First-principles data

Calculations on RaGa2H6 (space group No. 160) with r2SCAN+SOC yield a V/N of 18 Å³ per atom.
Calculations on Ti2Pt2NiCuZn2 (space group No. 115) with PBEsol yield a bulk elastic modulus of 185 GPa.
Calculations on MgYCu2 (space group No. 225) with PET-OMAD-S (machine-learned potential) (remark: without LO-TO splitting) yield a highest phonon wavenumber at q = 0 (without LO–TO splitting) of 236 1/cm.
Calculations on InAl3N3As (space group No. 6) with PBEsol yield a DOS within ~0.2 eV of E_F of 0.078 states/eV per atom.
With LDA, we obtain for Mg2ZrO4 (space group No. 12) a V/N of 12 Å³ per atom.
Calculations on Cs2Cd3Zr2S8 (space group No. 2) with r2SCAN yield a crystallographic density D_x of 3.856 g/cm3, a mean NN distance of 2.598 Å, a length of lattice vector a of 6.905 Å, a b of 8.485 Å, a unit-cell parameter c of 8.487 Å and a mean radius of the first coordination shell around the cadmium site of 2.560 Å.
Calculations on AgBiO3 (silver bismuthate) (space group No. 12) with r2SCAN yield a VRH shear modulus G of 13.20 GPa, a VRH-averaged elastic modulus E of 37.59 GPa, a VRH Poisson's ratio of 0.424, a v_L (polycrystal) of 3.557 km s⁻¹, a v_t (polycrystal) of 1.292 km s⁻¹ and an elastic Debye temperature θ_D of 175.9 K.
Calculations on antiperovskite Sr3SnO with PBEsol yield a V/N of 26 Å³ per atom.
Calculations on Ir5Ni (space group No. 123) with PBEsol yield a V/N of 13 Å³ per atom.
Calculations on Ti6AuPd (space group No. 200) with PBEsol yield a ΔE_f of -0.4 eV per atom.
Calculations on Ta10MoW (space group C2/m) (+1.5% biaxial strain in the (001) plane) with PET-MAD-S 1.6 (machine-learned potential) (remark: without LO-TO splitting) yield a highest phonon wavenumber at q = 0 (without LO–TO splitting) of 185 1/cm.
Calculations on ordered Zn0.25Hg0.75Te (space group No. 160) with Stillinger-Weber (force field) yield a lowest zone-center optical phonon frequency (negative if imaginary) of 25.82 1/cm.
Calculations on ordered Sn0.5Ge0.25Si0.25 (space group No. 156) with PBEsol yield a ΔE_f of 0.1 eV per atom.
With PBEsol, we obtain for MgBe3P2N6 (space group No. 1) a ΔE_f of -1.1 eV per atom.
Calculations on BaSrIn4O8 (space group No. 6) with PBEsol yield a ΔE_f of -2.0 eV per atom.
With PBEsol, we obtain for LaScP2 (space group No. 123) a ρλ perpendicular to the c-axis of 92.74 10⁻¹⁶ Ω m², a ρ_0λ along c of 59.35 10⁻¹⁶ Ω m², a VRH Poisson's ratio of 0.245, a v_L (polycrystal) of 5.771 km s⁻¹, a v_t (polycrystal) of 3.354 km s⁻¹ and an elastic Debye temperature θ_D of 390.9 K.
With PBEsol+DMFT, we obtain for NiTe (space group R-3m) a highest long-lived on-site d-electron moment in the paramagnetic (PM) phase of 0.086 μ_B, a highest instantaneous on-site magnetic moment of the d electrons of 1.009 μ_B and a mass enhancement factor of 1.327.
Calculations on Na2HfBr2I4 (space group C2/m) with PBEsol yield a calculated minimum direct band gap of 2.126 eV.
Calculations on ordered CdS0.4Te0.6 (space group No. 119) with MACE-MPA-0 (machine-learned potential) yield a ΔE_f of -0.5 eV per atom.
With r2SCAN+D3(BJ), we obtain for SnPtS2TeSe (space group No. 12) (uniaxially strained by -1.2% along [010]) a longest S bond length in the first coordination shell of 2.610 Å and an average transverse strain of 0.535 %.
With vdW-DF-cx, we obtain for MgMnNi4Au2N2 (space group No. 139) (-3% isotropic strain within the (100) plane) (remark: not the ground state) a DOS within ~0.2 eV of E_F of 0.480 states/eV per atom, a spin polarization near E_F of 2.93 % and a largest single-site spin moment (m_max) of 3.025 μ_B.
Calculations on NaRhS2 (space group No. 164) (uniaxially strained by -1% along [11-20]) with PBEsol yield a calculated minimum direct band gap of 1.030 eV.
With TM, we obtain for YTiC (space group No. 129) a DOS within ~0.2 eV of E_F of 0.809 states/eV per atom.
Calculations on LaAgSb (space group No. 109) with HISS yield a DOS within ~0.2 eV of E_F of 0.474 states/eV per atom.
Calculations on RbAgTe (space group No. 129) with r2SCAN (remark: without LO-TO splitting) yield a highest phonon wavenumber at q = 0 (without LO–TO splitting) of 109 1/cm.
In experiments on unstrained Ga2S3 (Cc), the volume is 21.34 Å³/atom (294 K, diffraction). With MACE-MPA-0 (machine-learned potential), we obtain for hexagonal gallium sesquisulfide (+2% isotropic strain within the (0001) plane) a V/N of 24 Å³ per atom.
With r2SCAN, we obtain for L12 Ni3Ge (space group No. 221) (+1.6% axial strain along [111] at fixed cross-section) a calculated band-gap energy of 0.0 eV.
Experimentally, Ga2O3 (β, C2/m) has a thermal conductivity of 0.2 W/(cm K) and a thermal conductivity of 21 W/(m K). Calculations on Ga2O3 (gallium(III) oxide) (space group No. 160) with PET-OMAD-S (machine-learned potential) yield an average lattice thermal conductivity at room temperature of 6.826 W/m·K, a κ_L (⊥ c, 300 K) of 6.781 W/m·K, a c-axis component of the lattice thermal conductivity tensor at room temperature of 6.915 W/m·K and an average κ_L at room temperature (isotopically pure) of 6.859 W/m·K.
Measurements on Fe3Ga (Pm-3m) find a volume of 12.45 Å³/atom (diffraction). With HISS, we obtain for D03 Fe3Ga a V/N of 13 Å³ per atom.
With PET-OMat-S (machine-learned potential), we obtain for MnCo2Sn (space group Fm-3m) (remark: without LO-TO splitting) a highest phonon wavenumber at q = 0 (without LO–TO splitting) of 241 1/cm.
Calculations on ScAuF4 (space group No. 123) with MS-PBEl yield a ΔE_f of -2.4 eV per atom.
With MS2, we obtain for CdHgS2 (space group P3m1) (remark: doubtful: it includes the strain energy of another functional's geometry) a ΔE_f of -0.4 eV per atom.